Calculated properties

Task: estimate the Stillinger-Weber (force field) result for wurtzite ZnS (P63mc) (-3% biaxial strain in the (0001) plane).
Answer: strain energy per atom 17.61 meV per atom and mean in-plane stress (negative in compression) -5.861 GPa

Experimentally, Zr2N2S (P-3m1) at ambient pressure has a volume of 14.43 Å³/atom (diffraction).
Q: What does PET-OMAD-S (machine-learned potential) give for alpha-Zr2N2S (external pressure of 8 GPa)?
A: The mean atomic volume is 14 A^3/atom.

Task: estimate the r2SCAN meta-GGA result for Mo3Nb2 (R-3m).
Answer: minimum optical phonon frequency ω_min at the Γ point (imaginary modes negative) 200.0 cm^-1

When YNiSb (F-43m) is measured, the thermal conductivity is 2.3 W/(m K) (300 K, lattice part).
Task: estimate the PET-OMAD-S (machine-learned potential) result for YNiSb (F-43m).
Answer: average lattice thermal conductivity at 300 K 8.286 W/m-K and isotropic average of the lattice thermal conductivity tensor at 300 K in the absence of isotopic disorder 8.480 W/m-K